DFT results

When WMoSe₄ (P6̄m2) is calculated with DFT-LDA, the shear modulus (Hill average) is 42.36 GPa, the Young's modulus (Hill average) is 101.3 GPa, the elastic constant C11 is 204.9 GPa, the elastic constant C12 is 43.36 GPa and the elastic constant C13 is 13.36 GPa.
When HgCd₃S₃Se (P3m1) (same cell size and shape as HgZn₃S₃Se) is calculated with GGA-PBEsol, the mean distance to the nearest neighbour is 2.389 Å and the mean distance from the Cd site to its 4 nearest neighbours is 2.408 Å.
When NaCl-type PaC is calculated with GGA-PBEsol, the volume is 15.9 Å³ per atom.
When 19H-SiC (+3% strain applied along the [0001] axis) is calculated with GGA-PBEsol, the volume is 10.6 Å³ per atom. In experiments on unstrained SiC (P3m1), the volume is 10.34 Å³/atom (diffraction).
When MgZnGe₂O₆ (C2/c) is calculated with GGA-PBEsol, the mean electron effective mass is 0.31 electron masses.
We ran rev-vdW-DF2 on TaVSe₅ (I4mm) (P = 2 GPa) and found that its volume is 35.3 Å³ per atom.
When SnSiO4 (F-43m) is calculated with PBEsol+U (remark: doubtful), the hole mass (harmonic mean over directions) is 2.526 m_e.
We ran AM05 on Si₃Ge₅ (Pm) (ε_biax = +2% in the (010) plane) (remark: doubtful: so small a gap may close between the k-points) and found that its computed band gap is 0.02 eV.